First-principles data

At the DFT-PBEsol level, an isolated sheet of GaGeSbTe4 (under an in-plane biaxial strain of +3.6%) shows an E_strain of 15.49 meV/atom and a mean in-plane stress (σ_xx + σ_yy)/2 (negative in compression) of 3.562 N/m. According to WC, rhombohedral Ge2Si2Sn (R3m) (under biaxial strain of -3.6% in the (0001) plane, other dimensions fixed) has a density of states within about 0.2 eV of the Fermi energy of 0.213 states/eV per atom. According to DFT-PBEsol, rock-salt scandium mononitride (Fm-3m) has a v_L (polycrystal) of 9.968 km/s, a speed of sound (shear waves, polycrystal) of 6.159 km/s and a Debye temperature (elastic) of 904.5 K. In the lab, ScN (Fm-3m) shows a Debye temperature of 721 K. At the DFT (LDA) level, monoclinic GeO2Sn (Cm) (remark: doubtful: it includes the strain energy of another functional's geometry) shows a heat of formation of -1.31 eV/atom. According to PBE+SOC, an isolated sheet of Bi2Se4Sr has a computed smallest direct gap of 1.150 eV. According to rev-vdW-DF2, alpha-MoO3 (Pnma) has a cell volume per atom of 12.8 Å3/atom. As measured, it has a volume of 12.69 Å³/atom (diffraction). According to DFT-PBEsol, W2MoO9 (Cmmm) (+2.4% uniaxial strain along [010], other dimensions held) (remark: doubtful: the gap is so narrow that the bands may be inverted) has an electron effective mass of 0.22 m₀. According to PET-OMat-S+D3(BJ) (machine-learned potential), Sb2Te3 (R-3m) has a C44 of 22.54 GPa.